Benchmark for C6H10N4O6 (C2/c)

Volume
- calculated, r2SCAN+rVV10: 9.29 Å³/atom
- expt.: 9.65 Å³/atom (100 K, diffraction)